Simulation summary

Formula; Symmetry; Case; measured; Method; Volume [Å³/atom]
C20H8F2Mn2O8S2; P-1; -; -; rVV10; 12.7
RhCoMnHf; F-43m; +0.5% [001] uniaxial strain; -; MACE-MPA-0 (machine-learned potential); 14.9
monoclinic In2Ge2O7; -; (100)-plane biaxial strain: -2.4%; unstrained In2Ge2O7 (C2/m): volume 12.73 Å³/atom (300 K, diffraction); MACE-MPA-0 (machine-learned potential); 13.1
Al7Pd3; Im-3m; -; -; TM; 16.4
Ag3Na3As2; R-3m; +1.2% [1-100] uniaxial strain; -; hybrid DFT (HSE06); 23.9
M-type TaYO4; -; -; TaYO4 (P2/c): volume 12.25 Å³/atom (diffraction); SevenNet-l3i5 (machine-learned potential); 12.6
Bi2S3; P21/c; -; Bi2S3 (Pnma): volume 24.91 Å³/atom (diffraction); PET-MAD-S 1.6+D3(BJ) (machine-learned potential); 25.7
ordered Ta0.5Nb0.5N; P-3m1; (11-20)-plane biaxial strain: +1.5%; -; DFT-PBEsol; 10.8
PdMn3Nb2; P63/mmc; -; -; PET-OMat-S (machine-learned potential); 13.9
LiMgLa2Ru2Si4; C222; +3% biaxial strain in the (001) plane; -; vdW-DF2; 20.5
Al4IrNiLu2; Amm2; (010)-plane biaxial strain: +3%; -; MACE-MPA-0 (machine-learned potential); 18.1
UNiP2; P4/nmm; -; -; PET-OMat-S (machine-learned potential); 15.8
ZnCu2GeSe4; Aem2; -; ZnCu2GeSe4 (I-42m): volume 21.73 Å³/atom (diffraction); DFT (r2SCAN); 21.8
Pd4CoFe; P21/m; -; -; PET-OMat-S (machine-learned potential); 14.2
orthorhombic VInO4; -; (001)-plane biaxial strain: +1%; unstrained VInO4 (Cmcm): volume 13.53 Å³/atom (diffraction); hybrid DFT (HSE06); 13.8
SnVZrSe6; P3m1; -; -; r²SCAN+rVV10; 24.2
fcc Ni; -; +1.5% [111] uniaxial strain; unstrained Ni (Fm-3m): volume 10.94 Å³/atom (293 K, diffraction); MACE-MPA-0 (machine-learned potential); 11.0
ordered PtIn0.2Al0.8; P4/mmm; -; -; hybrid DFT (HSE06); 15.1
Au2SrBa3O; Cmme; -; -; MACE-MPA-0 (machine-learned potential); 33.2
Cd5Ag; P4/mmm; -; -; PET-OMAD-S (machine-learned potential); 19.8
B2 MnNi; -; -; volume 13.23 Å³/atom (diffraction); DFT (r2SCAN); 12.4
SnSc2MgO6; R3; -; -; rigid-ion Morse (force field); 11.6
TiPd3; I4/mmm; -; TiPd3 (Pm-3m): volume 13.94 Å³/atom (diffraction); PET-OMat-S (machine-learned potential); 15.2
MoIrO5; Amm2; P = 8 GPa; -; DFT-PBEsol; 12.5
ordered AlSb0.5As0.5; R-3m; -; -; PET-OMat-S (machine-learned potential); 27.6
Ta2NbW8; C2/m; at 6 GPa; -; optPBE-vdW; 16.4
ordered Ge1.5Si0.5C; Cm; P = 2.5 GPa; -; DFT (r2SCAN); 14.5
Na6BaSb; R-3m; -; -; DFT-PBEsol; 36.2
Ga4Zn5Cu; R-3m; -; -; DFT (r2SCAN); 15.2
ordered Ta0.5Nb0.5Co2; P63mc; -; -; MACE-MPA-0 (machine-learned potential); 12.8
Al3CoNb2; Cmmm; -; -; DFT-PBEsol; 14.9
Ag2LiPt5; I4/mmm; (001)-plane biaxial strain: +1.5%; -; DFT (r2SCAN); 15.4